Calculated properties

Q: What does r²SCAN give for NaAuP [C2/m]?
A: The mean Bader atomic volume of sodium is 10.0 Å^3, the mean Bader atomic volume of gold is 29.6 Å^3 and the mean Bader atomic volume of phosphorus is 25.2 Å^3.

Task: estimate the r²SCAN+U+rVV10 result for VK3Cl6 [No. 14].
Answer: electric field gradient (EFG) Vzz at vanadium nuclei 7.46 ×10²¹ V/m², electric field gradient asymmetry η at the vanadium nucleus 0.17, unsigned quadrupole coupling constant (QCC) of V 9.38 MHz and highest NQR transition frequency for V 2.00 MHz

Q: What does r²SCAN give for Zr4InC2Bi [No. 187]?
A: The C11 is 235 GPa, the C12 is 81.1 GPa, the C13 is 70.5 GPa, the C33 is 225 GPa and the C44 is 78.0 GPa.

Task: estimate the r²SCAN+rVV10 result for Rb3InBr4 [I4/mmm].
Answer: basal-plane hole effective mass 0.36 m_e and hole mass parallel to the c-axis 12 m_e

Task: estimate the r²SCAN result for Fe3Mo2Si [No. 194].
Answer: NN Fe–Fe separation 2.32 Å, Fe–Si nearest-neighbor distance 2.41 Å and Mo–Si nearest-neighbor distance 2.78 Å

Q: What does r²SCAN give for Nb2FeB2 [Cmmm]?
A: The interband contribution to ε2 at 0.5 eV is 57, the interband contribution to ε2 at 0.75 eV is 46, the interband contribution to ε2 at 1 eV is 34, the interband contribution to ε2 at 1.25 eV is 27, the interband contribution to ε2 at 1.5 eV is 24 and the interband contribution to ε2 at 2 eV is 22.

Q: What does HSE06 give for La2HgI6 [P-31m]?
A: The computed direct gap Eg^dir is 2.77 eV, the computed Eg^SOC is 2.41 eV and the computed min. direct gap (incl. SOC) is 2.73 eV.

Task: estimate the r²SCAN result for SrO2 [No. 62].
Answer: volume 15.2 A^3/atom
Experimentally, SrO2 (I4/mmm) has a volume of 13.76 Å³/atom (diffraction).